DFT results

* zinc-blende cadmium(II) telluride [F-43m, #216], ε_[110] = +4.5%, uniaxial: HSE06 computed bandgap energy 1.36 eV [lab value: unstrained CdTe (zincblende, F-43m): band gap = 1.56 eV (300 K)]
* MgPb2SnSe3S [Pm, #6]: HSE06 cell volume per atom 26.4 Å3/atom
* CsRb2ReO4 [I-4, #82], biaxially strained by +2.4% in the (001) plane, cell otherwise fixed: r2SCAN (remark: without LO-TO splitting) ω_max(Γ) 843 cm-1
* rutile SnO2 [P42/mnm]: r2SCAN lattice thermal conductivity (κxx + κyy + κzz)/3 at 300 K 44.09 W/m-K, lattice thermal conductivity perpendicular to the c axis at 300 K 37.59 W/m-K, κL,c(300 K) 57.10 W/m-K, directionally averaged lattice thermal conductivity at 300 K without isotope scattering 46.59 W/m-K [lab value: thermal conductivity = 0.295 W/(cm K) (ceramic, 314.6 K, 98 wt% SnO2, bulk density 6.62 g/cm3), thermal conductivity = 55 W/(m K) (rutile, in the basal plane), thermal conductivity = 98 W/(m K) (along c, 300 K)]
* LuNbSe4 [P2/c, #13]: PET-MAD-S 1.6 (machine-learned potential) ΔEf -1.24 eV/atom
* MgAl2TiO6 [R-3, #148]: PET-OMat-S (machine-learned potential) cell volume per atom 10.6 Å3/atom
* PdSnSb [F-43m]: N12 electronic density of states near the Fermi level (within about 0.2 eV) 0.582 states/eV per atom, mean Fermi velocity ⟨vF⟩ 7.467 10⁵ m/s
* boron monoselenide (BSe) [R-3m, #166]: rev-vdW-DF2 (remark: without LO-TO splitting) ω_max(Γ) 1028 cm-1
* ordered Sc0.5Al0.5N [P-4m2, #115], -1% (001) biaxial strain: HSE06 computed minimum direct band gap 4.241 eV
* Mo4AlSnC2 [P-6m2, #187]: PET-OMAD-S (machine-learned potential) (remark: without LO-TO splitting) ω_max(Γ) 610 cm-1
* TaAuPtPd [I-4m2]: r2SCAN ρ 17.75 g/cm³, average distance from each atom to its closest neighbor 2.783 Å, a-axis length 3.936 Å, c-axis lattice parameter 8.205 Å, average distance from the Au site to its 12 nearest neighbors 2.823 Å
* Ta2NbVS8 [Pmm2, #25]: LDA electronic density of states near the Fermi level (within about 0.4 eV) 0.701 states/eV per atom, highest spin moment of any atom 0.000 μB, spin polarisation in the vicinity of the Fermi level -0.27 %
* Li2Ca2Br3Cl3 [P1, #1]: rev-vdW-DF2 ΔEf -2.23 eV/atom
* alpha-magnesium dihydride, at a pressure of 1.5 GPa: PET-OMAD-S (machine-learned potential) elastic tensor component C11 54.30 GPa, elastic tensor component C12 63.85 GPa, elastic tensor component C13 38.89 GPa, elastic tensor component C33 133.1 GPa, elastic tensor component C44 34.23 GPa
* TiNbSi4C6 [Pmm2]: HISS wavenumber of the lowest-lying optical phonon at the Brillouin zone centre (negative if imaginary) 115.0 cm-1
* SnCdS2 [Pm, #6], in the unit cell of SnGeS2: HSE06 computed bandgap energy 1.05 eV
* Sr2Pt2Al [Immm, #71]: rev-vdW-DF2 electronic density of states near the Fermi level (within about 0.2 eV) 0.449 states/eV per atom
* TaWMo2P4 [Pmm2, #25]: PET-MAD-S 1.6 (machine-learned potential) (remark: without LO-TO splitting) ω_max(Γ) 439 cm-1
* Zr3MoPt2Si3 [Amm2, #38]: r²SCAN+D3(BJ) ΔEf -1.09 eV/atom
* Ga2Al3P2N3 [R3m, #160]: PBEsol cell volume per atom 14.3 Å3/atom
* ordered In0.75Ga0.25Se [R3m, #160], +1.5% (0001) biaxial strain: r²SCAN+D3(BJ) (remark: without LO-TO splitting) ω_max(Γ) 256 cm-1
* TiAgGa2 [P4/mmm, #123]: rSCAN electronic density of states near the Fermi level (within about 0.2 eV) 0.416 states/eV per atom, mean Fermi velocity ⟨vF⟩ 5.097 10⁵ m/s
* zinc-blende aluminium antimonide, ε_[110] = +1%, uniaxial: r2SCAN (remark: without LO-TO splitting) ω_max(Γ) 315 cm-1 [lab value: unstrained AlSb (F-43m): highest zone-centre phonon = 319 cm⁻¹ (infrared reststrahlen reflectivity)]
* YTaN2O [Pmc21, #26]: PBEsol bulk modulus K 173 GPa
* ScRhAu2 [P4/mmm], +3% uniaxial strain along [110]: r2SCAN cell volume per atom 16.7 Å3/atom
* wurtzite boron monophosphide, -2% (0001) biaxial strain: M06-HF computed minimum direct band gap 7.747 eV [lab value: BP (F-43m): smallest direct gap = 4.25 eV (film, photo- and electroreflectance)]
* Li2HgCl3I [P1, #1]: r2SCAN ΔEf -1.39 eV/atom
* SrAuO2 [C2/m]: PET-OMAD-S (machine-learned potential) (remark: without LO-TO splitting) ω_max(Γ) 579 cm-1
* wurtzite aluminium nitride [P63mc, #186], [0001]–[1-100] shear strain: +0.75%: HSE06 computed bandgap energy 5.64 eV [lab value: unstrained AlN (2H, P63mc): band gap = 6.2 eV (300 K)]
* Al3PAsSb [Cm, #8]: PBEsol (remark: doubtful) mean electronic dielectric constant ε∞ 10.19, lattice thermal conductivity (κxx + κyy + κzz)/3 at 300 K 28.37 W/m-K, directionally averaged lattice thermal conductivity at 300 K without isotope scattering 28.77 W/m-K, directionally averaged long-wavelength refractive index 3.192
* MoP2 [C2/m], -3% biaxial strain in the (001) plane: PBEsol (remark: without LO-TO splitting) ω_max(Γ) 525 cm-1
* Ta2RhSi2 [P4/mbm]: PET-OMat-S (machine-learned potential) (remark: doubtful: it relaxed to a cell whose proportions differ from the given one's by over 8%) Hill-averaged shear modulus GH 100.1 GPa, Hill Young's modulus EH 256.4 GPa, elastic tensor component C11 351.3 GPa, elastic tensor component C12 134.5 GPa, elastic tensor component C13 152.0 GPa, elastic tensor component C33 215.9 GPa